rVV10 gives CaTa₄O₁₁ (P6₃22) a calculated min. direct gap of 3.62 eV. Measurements on it find a band gap of 4.5 eV (optical transmission).
r2SCANh gives Ba5In4Te4S7 (Imm2) a calculated min. direct gap of 2.20 eV. Experiment gives it a band gap of 2.13 eV (optical absorption edge).
G₀W₀@PBE predicts that Ba4Ge3S9Cl2 (P63) (on the r2SCAN+rVV10 structure) has a calculated min. direct gap of 4.25 eV. Experimentally, it has a band gap of 2.91 eV (hexagonal).
HSE06+D3 gives gamma-indium(II) selenide a calculated min. direct gap of 1.13 eV. Experiment gives InSe (R3m) a smallest direct gap of 1.35 eV (rhombohedral).